Computed values

With MS1, we obtain for LaHgO6I (P312) a cell volume per atom of 15 Å^3/atom. Calculations on SrBeSbH (P3m1) with PET-MAD-S 1.6 (machine-learned potential) yield an E_form of -0.7 eV per atom. With DFT (PBEsol), we obtain for SrCaPt₃Zn (R3m) (-0.75% uniaxial strain parallel to [11̄00]) a N(E) within ~0.2 eV of E_F of 0.289 states/eV per atom, a total energy per atom referenced to zero strain of 0.569 meV atom⁻¹ and a uniaxial normal stress (compression negative) of -1.303 GPa. Calculations on Rh₃Pt₃Au₂Zn₄ (I4/mmm) with DFT (PBEsol) yield a lowest zone-center optical phonon frequency (negative if imaginary) of 73.14 cm⁻¹. With MACE-MPA-0 (machine-learned potential), we obtain for KIrSe₂ (P3̄m1) a lowest zone-center optical phonon frequency (negative if imaginary) of 78.34 cm⁻¹. Calculations on Hf₂V₄CN₅ (P3m1) (in the unit cell of Hf₂Ti₄CN₅) with HSE06 hybrid DFT yield a N(E) within ~0.4 eV of E_F of 0.430 states/eV per atom. Calculations on K₂SrSiO₄ (I4̄2m) with r2SCAN meta-GGA (remark: doubtful) yield a reciprocal of the direction-averaged inverse hole effective mass of 2.791 mₑ. With HSE06 hybrid DFT, we obtain for RuAl₅ (P3̄m1) a K_0 of 107 GPa. With DFT (PBEsol), we obtain for C15 NbCo₂ (+1% uniaxial strain parallel to [111]) a N(E) within ~0.2 eV of E_F of 1.576 states/eV per atom, a total energy per atom referenced to zero strain of 1.444 meV atom⁻¹ and a uniaxial normal stress (compression negative) of 3.628 GPa. With r2SCAN meta-GGA, we obtain for Ba₂GaVO₆ (Fm3̄m) a K_0 of 172 GPa. With DFT (PBEsol), we obtain for Sr₂AuO₄ (I4/mmm) an elastic constant C33 of 263.2 GPa, an elastic constant C44 of 49.51 GPa, a Poisson's ratio (Voigt–Reuss–Hill average) of 0.303, a polycrystalline longitudinal elastic wave velocity v_l of 5.255 km s⁻¹, an aggregate shear-wave velocity V_S of 2.796 km s⁻¹ and a θ_D from elastic constants of 380.9 K. Calculations on BaCaZnIn (F4̄3m) with vdW-DF-cx yield a N(E) within ~0.2 eV of E_F of 0.760 states/eV per atom and a mean Fermi velocity ⟨v_F⟩ of 4.292 10⁵ m/s. With DFT (PBEsol), we obtain for Ir₄Ru (I4/m) a cell volume per atom of 14 Å^3/atom. Calculations on Li2HgSiS2Se2 (C2) with DFT (PBEsol) yield a cell volume per atom of 22 Å^3/atom. Calculations on lanthanum mononitride (P6₃/mmc) (in the unit cell of YN) with DFT (PBEsol) yield a N(E) within ~0.2 eV of E_F of 0.281 states/eV per atom and a mean Fermi velocity ⟨v_F⟩ of 3.885 10⁵ m/s. With DFT (PBEsol), we obtain for LaYO₄ (P1) a mean clamped-ion dielectric constant of 4.375 and a n_avg (long-wavelength limit, mean over directions) of 2.092. Calculations on Ta2MoPt (Fm-3m) with HSE06 hybrid DFT yield a lowest zone-center optical phonon frequency (negative if imaginary) of 114.7 cm⁻¹. Calculations on BaCuIn (P-6m2) with DFT-LDA yield a K_0 of 45 GPa. With PET-MAD-S 1.6 (machine-learned potential), we obtain for c-boron nitride (ε_biax = +1.6% in the (110) plane) a cell volume per atom of 6 Å^3/atom. When unstrained BN (F-43m) is measured, the volume is 5.91 Å³/atom (diffraction). With HSE06 hybrid DFT, we obtain for Ca₂MoInN (P4/mmm) a theoretical bandgap energy of 0.0 eV. Calculations on cesium orthoarsenate (P6₃) (in the unit cell of Tl₃AsO₄) with HSE06 hybrid DFT yield a theoretical bandgap energy of 4.1 eV. Calculations on Ga₂TeSe₂ (Cm) with vdW-DF2 (remark: doubtful: the cell and its end members may not have kept one structure) yield an excess enthalpy over a mechanical mixture of C2/m Ga₂Se₃ and C2/m Ga₂Te₃ of 12.86 meV atom⁻¹. With DFT (PBEsol), we obtain for La2CdCu (P4/mmm) a N(E) within ~0.2 eV of E_F of 1.004 states/eV per atom, a mean Fermi velocity ⟨v_F⟩ of 3.433 10⁵ m/s, a polycrystalline shear modulus in the Voigt-Reuss-Hill approximation of 17.15 GPa, a VRH-averaged elastic modulus E of 46.51 GPa, an elastic constant C11 of 66.06 GPa and an elastic constant C12 of 48.94 GPa. Calculations on KBC (P6₃/mmc) with HSE06 hybrid DFT yield a theoretical bandgap energy of 1.1 eV.